Calculated properties

## rock-salt InP (Fm-3m)
DFT (r2SCAN) results
remark: without LO-TO splitting
highest zone-center phonon: 159 cm-1
measured: InP (zincblende, F-43m): highest zone-centre phonon = 308.2 cm⁻¹ (4.2 K, quoted from earlier work)